Within SevenNet-l3i5 (machine-learned potential), hcp Al (space group P6_3/mmc) (-0.8% biaxial strain in the (0001) plane) is found to have a lowest zone-center optical phonon frequency (negative if imaginary) of 124.4 cm⁻¹. trigonal Se (-1.2% biaxial strain in the (10-10) plane) was studied in PBE+D3(BJ), where its lowest zone-center optical phonon frequency (negative if imaginary) equals 128.5 cm⁻¹. BiSb3Se3Te3 (space group Cm) was studied in HSE03, where its calculated minimum direct band gap equals 0.261 eV. Within LDA, Fe3NiB2 (space group Fmm2) (-2% biaxial strain in the (001) plane) is found to have a volume of 8.2 Å³/atom. Au3Ag3Sn2 (space group Pmm2) (at 5 GPa) was studied in SevenNet-0 (machine-learned potential), where its volume equals 19.0 Å³/atom. ZnCl2 (space group R-3m) was studied in LDA, where its volume equals 19.8 Å³/atom. As measured, ZnCl2 (P21/c) has a volume of 25.10 Å³/atom (diffraction). Within SevenNet-0 (machine-learned potential), Be12Cr (space group I4/mmm) (remark: without LO-TO splitting) is found to have a highest optical phonon frequency at Γ of 801 cm⁻¹. Within PBEsol, MnFe2Co4Ni5 (space group Pmmm) (+1.2% uniaxial strain along [001]) is found to have a volume of 10.6 Å³/atom.